Simulation summary

When MgSnO2 (Ama2, #40) is calculated with HSE06, the mean atomic volume is 17.4 Å3/atom.
When Sr3Au2Pb4 (C2/m) is calculated with PBEsol, the mean atomic volume is 29.6 Å3/atom.
We ran r2SCAN on Sr2GaTe4 (P21/m, #11) and found that its mean atomic volume is 34.2 Å3/atom.
When Pb4Sn4S4TeSe3 (Cm, #8) is calculated with N12 (remark: doubtful: the cells may differ in a second way, such as a distortion that only some of them made, so their differences needn't come from the stated change), the mean atomic volume is 27.6 Å3/atom.
When LaZnAsN (R3m, #160) is calculated with PBEsol, the mean atomic volume is 20.1 Å3/atom.
We ran SevenNet-0 (machine-learned potential) on CaMg3Nb2N6 (P1) and found that its mean atomic volume is 13.4 Å3/atom.
We ran PBEsol on Ba2IrO6 (Fm-3m, #225) and found that its mean atomic volume is 14.6 Å3/atom.
When Hg2AlGa3Se4Te4 (C2, #5) is calculated with r2SCAN, the mean atomic volume is 29.6 Å3/atom.
When Cs2IrCl4I2 (I4/mmm, #139) is calculated with MACE-MPA-0 (machine-learned potential) (remark: doubtful: it relaxed to a cell whose proportions differ from the given one's by over 8%), the mean atomic volume is 37.4 Å3/atom.
When Mg3La4Y (P4/mmm, #123) is calculated with r2SCAN, the mean atomic volume is 32.6 Å3/atom.
When Fe3CoSn4 (Im-3m, #229) is calculated with SevenNet-0 (machine-learned potential) (remark: not the ground state), the mean atomic volume is 15.3 Å3/atom.
When SrAgSBr (P4/nmm, #129) is calculated with PET-OMAD-S (machine-learned potential), the mean atomic volume is 24.2 Å3/atom.
We ran r2SCAN on Ti3Ir2PdZnIn2 (Amm2, #38) and found that its mean atomic volume is 16.5 Å3/atom.
We ran HSE06 on Li2UF8 (I4/mmm, #139) and found that its mean atomic volume is 12.6 Å3/atom.
When LaCuS2 (R-3m, #166) is calculated with PBEsol, the mean atomic volume is 28.7 Å3/atom. Experiment gives LaCuS2 (P21/c) a volume of 20.70 Å³/atom (diffraction).
When Zr2FePtAs2 (I-42d, #122) is calculated with r2SCAN, the mean atomic volume is 18.0 Å3/atom.
We ran r2SCAN on Ta2TiNb12 (I4/m, #87) and found that its mean atomic volume is 17.9 Å3/atom.
We ran PBEsol on Zn3HgV4O14 (C2, #5) and found that its mean atomic volume is 12.7 Å3/atom.
We ran PET-OMat-S (machine-learned potential) on Fe3CoPdNi (Pm, #6) and found that its mean atomic volume is 12.2 Å3/atom.
We ran MACE-MPA-0 (machine-learned potential) on Fe11Si (Cmmm, #65) and found that its mean atomic volume is 11.7 Å3/atom.
When FeCo2Pd3 (Cm, #8) is calculated with SevenNet-l3i5 (machine-learned potential) (remark: doubtful), the mean atomic volume is 13.5 Å3/atom.
When Zr3NiLi2Al3 (P-62m, #189) is calculated with MACE-MPA-0 (machine-learned potential), the mean atomic volume is 16.7 Å3/atom.
When Ga2Al2PSb3 (Pmm2, #25) is calculated with HSE06, the mean atomic volume is 26.7 Å3/atom.
We ran r2SCAN on La4Pd4Zn3Sn (Pm) and found that its mean atomic volume is 22.2 Å3/atom.